Task: estimate the r²SCAN result for SrCaMo2O8 (I-4m2) (remark: without LO-TO splitting).
Answer: maximum zone-center phonon frequency (no LO-TO splitting) 951 cm^-1
Experimentally, SrCaMo2O8 (alloy, I41/a) has a highest zone-centre phonon of 880 cm⁻¹ (Raman).

Task: estimate the r²SCAN result for caesium periodate (Pnma) (remark: without LO-TO splitting).
Answer: maximum zone-center phonon frequency (no LO-TO splitting) 877 cm^-1

Q: What does r²SCAN+rVV10 give for Sr2InSbSe5 (Cmc2_1) (remark: has imaginary modes; without LO-TO splitting)?
A: The maximum zone-center phonon frequency (no LO-TO splitting) is 248 cm^-1.

Task: estimate the r²SCAN result for γ-CuBr (F-43m) (remark: without LO-TO splitting).
Answer: maximum zone-center phonon frequency (no LO-TO splitting) 132 cm^-1
Experimentally, it has a highest zone-centre phonon of 135 cm⁻¹ (77 K, inelastic neutron scattering).

Task: estimate the r²SCAN+rVV10 result for TlSrPS4 (Pnma) (remark: without LO-TO splitting).
Answer: maximum zone-center phonon frequency (no LO-TO splitting) 575 cm^-1

Q: What does r²SCAN give for Mg2Rh3O8 (C2/m) (remark: without LO-TO splitting)?
A: The maximum zone-center phonon frequency (no LO-TO splitting) is 653 cm^-1.

Task: estimate the PBEsol+U result for CuRuTeO6 (C2/c) (remark: without LO-TO splitting).
Answer: maximum zone-center phonon frequency (no LO-TO splitting) 675 cm^-1

Q: What does r²SCAN give for AgCrSnSe4 (Imma) (remark: without LO-TO splitting)?
A: The maximum zone-center phonon frequency (no LO-TO splitting) is 269 cm^-1.

Task: estimate the r²SCAN result for BiSc3(BO3)4 (R32) (remark: has imaginary modes; without LO-TO splitting).
Answer: maximum zone-center phonon frequency (no LO-TO splitting) 1271 cm^-1

Task: estimate the r²SCAN+U result for Na2CrCl4 (P21/c) (remark: without LO-TO splitting).
Answer: maximum zone-center phonon frequency (no LO-TO splitting) 325 cm^-1

Task: estimate the r²SCAN+rVV10 result for cesium uranyl bromide (P2_1/c) (remark: without LO-TO splitting).
Answer: maximum zone-center phonon frequency (no LO-TO splitting) 916 cm^-1

Task: estimate the r²SCAN result for K3GeO3(NH2) (P-1) (remark: without LO-TO splitting).
Answer: maximum zone-center phonon frequency (no LO-TO splitting) 3359 cm^-1

Q: What does r²SCAN give for La5Ru3Al2 (I213) (remark: without LO-TO splitting)?
A: The maximum zone-center phonon frequency (no LO-TO splitting) is 273 cm^-1.

Q: What does r²SCAN+rVV10 give for half-Heusler CePdBi (remark: without LO-TO splitting)?
A: The maximum zone-center phonon frequency (no LO-TO splitting) is 133 cm^-1.

Q: What does r²SCAN give for cubic double perovskite strontium zinc tungstate (remark: has imaginary modes; without LO-TO splitting)?
A: The maximum zone-center phonon frequency (no LO-TO splitting) is 873 cm^-1.
Experimentally, Sr2ZnWO6 (P21/c) has a highest zone-centre phonon of 855 cm⁻¹ (powder, Raman).

Task: estimate the r²SCAN result for strontium germanate (P2_12_12_1) (remark: without LO-TO splitting).
Answer: maximum zone-center phonon frequency (no LO-TO splitting) 814 cm^-1

Q: What does r²SCAN give for LaYS2F2 (P4mm) (remark: without LO-TO splitting)?
A: The maximum zone-center phonon frequency (no LO-TO splitting) is 352 cm^-1.

Q: What does r²SCAN give for yttrium pentaphosphide (P2_1/m) (remark: without LO-TO splitting)?
A: The maximum zone-center phonon frequency (no LO-TO splitting) is 506 cm^-1.

Task: estimate the r²SCAN+U result for GaAlVF6 (P312) (remark: without LO-TO splitting).
Answer: maximum zone-center phonon frequency (no LO-TO splitting) 568 cm^-1

Q: What does r²SCAN give for LaZnAl11O19 (P63mc) (remark: without LO-TO splitting)?
A: The maximum zone-center phonon frequency (no LO-TO splitting) is 882 cm^-1.

Q: What does r²SCAN give for LaSnF7 (P21) (remark: without LO-TO splitting)?
A: The maximum zone-center phonon frequency (no LO-TO splitting) is 619 cm^-1.

Q: What does r²SCAN+rVV10 give for Ba2ScGaTe5 (Cmc2_1) (remark: without LO-TO splitting)?
A: The maximum zone-center phonon frequency (no LO-TO splitting) is 239 cm^-1.

Q: What does r²SCAN+rVV10 give for scandium thiophosphate (P-1) (remark: without LO-TO splitting)?
A: The maximum zone-center phonon frequency (no LO-TO splitting) is 606 cm^-1.

Q: What does r²SCAN+rVV10 give for Rb6O2Se (P31m) (remark: without LO-TO splitting)?
A: The maximum zone-center phonon frequency (no LO-TO splitting) is 269 cm^-1.